Simulation summary

Sc3NiCu2 (Cmmm, #65), at 8 GPa / r²SCAN / volume: 15 A^3/atom
Rb2ZnCl4 (I4/mmm, #139) / PET-OMat-S (machine-learned potential) / volume: 30 A^3/atom; vs experiment: Rb2ZnCl4 (Pnma): volume 30.66 Å³/atom (diffraction)
Ga3AsN2 (P3m1) / GGA-PBEsol / volume: 15 A^3/atom
PbBe4SSe4 (I-4m2, #119) / HSE / volume: 20 A^3/atom